Calculated properties

Pt$_4$Cu (I4/m, tetragonal) | r²SCAN | net magnetization: 0.00 Bohr magnetons per atom
Sc$_5$SbSe$_5$ (C2/m, monoclinic) | r²SCAN | theoretical density: 4.87 g/cm^3 | energy relative to competing phases: 38 meV atom⁻¹ | cohesive energy: 4.97 eV per atom | DOS at E$_F$: 0.37 per eV per atom
Li18Cd11Sn9AsHS39 (P1) | HSE | calculated band-gap energy: 2.75 eV
Gd3Ir (Pnma) | r²SCAN+rVV10 (remark: the magnetic order is undecided) | maximum local moment m$_{max}$: 7.19 μ_B | magnetization: 2.44 T | magnitude of the spin polarisation of the Fermi-level density of states: 15 % | energy advantage of parallel spin alignment over the best alternative arrangement: 3 meV per magnetic atom
ScTa$_{24}$As$_{16}$S$_{16}$ (Pm, monoclinic) | r²SCAN | V/N: 18.4 Å³ per atom
MgNi$_2$O$_3$(010) surface (Immm, orthorhombic) | r²SCAN+U | surface energy σ: 1.13 J/m²
NaScMg$_2$Hf$_2$ (P$\bar{6}$m2, hexagonal) | r²SCAN+rVV10 (remark: the magnetic order is undecided) | maximum local moment m$_{max}$: 0.06 μ_B | magnetization: 0.03 T | magnitude of the spin polarisation of the Fermi-level density of states: 2 % | energy advantage of parallel spin alignment over the best alternative arrangement: 0.2 meV per magnetic atom
RaHfTe3 (Pnma), elements: metals | r²SCAN+rVV10 | minimum site-exchange energy of two unlike atoms: 3.20 eV
W2O3(PO4)2 (P21/c) | r²SCAN+U | theoretical density: 5.23 g/cm^3 | energy relative to competing phases: 39 meV atom⁻¹
Ru$_2$Rh$_3$ (R$\bar{3}$m, rhombohedral) | r²SCAN | theoretical density: 12.43 g/cm^3 | energy relative to competing phases: 5 meV atom⁻¹ | cohesive energy: 5.78 eV per atom | DOS at E$_F$: 1.11 per eV per atom
Li$_3$SbO$_4$ (I$\bar{4}$3m, cubic) | HSE | calculated band-gap energy: 4.52 eV
B2 YZn (Pm-3m) | r²SCAN | shear modulus: 38 GPa | Young's modulus E: 96 GPa
TlTaWMoSe$_6$ (P$\bar{6}$, hexagonal) | HSE | calculated band-gap energy: 1.28 eV
Ba$_{13}$Au$_{14}$Bi$_{14}$ (R$\bar{3}$m, rhombohedral) | r²SCAN | formation energy: -0.88 eV per atom
NaLi2In4Rh5F30 (P-3) | r²SCAN | theoretical density: 4.98 g/cm^3 | energy relative to competing phases: 29 meV atom⁻¹ | cohesive energy: 3.96 eV per atom
Mg$_{12}$Cu$_2$Zn$_7$(0001) surface (P$\bar{3}$, trigonal) | the study of adsorption in HSE06+D4 (starting from r²SCAN's structures) | ΔE$_{ads}$ of Cl (HSE06-D4): -1.82 eV | HSE06-D4 adsorption energy of OH: -1.58 eV | HSE06+D4 adsorption energy difference ΔE_Cl* − ΔE_OH*: -0.24 eV
ordered Hf$_{0.5}$Ti$_{0.5}$Ru (Fm$\bar{3}$m, cubic) | r²SCAN | net magnetization: 0.00 Bohr magnetons per atom
Ga3Al8IrO18 (P21/m) | HSE | calculated band-gap energy: 3.77 eV
Ni$_5$Zn$_2$B$_2$As (P4/mbm, tetragonal) | r²SCAN | formation energy: -0.19 eV per atom
Hf2Sn2C (P63/mmc) | r²SCAN | theoretical density: 10.50 g/cm^3 | energy relative to competing phases: 60 meV atom⁻¹ | cohesive energy: 5.98 eV per atom | DOS at E$_F$: 0.22 per eV per atom
monoclinic NiP$_2$ (C2/c, monoclinic) | r²SCAN | formation energy: -0.41 eV per atom; vs experimental value: formation enthalpy -129.3 kJ/mol (298 K, relative to white phosphorus)
Nb$_4$CoGa (Cmmm, orthorhombic) | r²SCAN | shear modulus: 81 GPa | Young's modulus E: 211 GPa
γ-In$_2$Se$_3$ | r²SCAN+rVV10 | V/N: 28.9 Å³ per atom; vs experimental value: volume 28.22 Å³/atom (diffraction)
MgBeF$_4$ (I4$_1$/amd, tetragonal) | HSE | calculated band-gap energy: 10.26 eV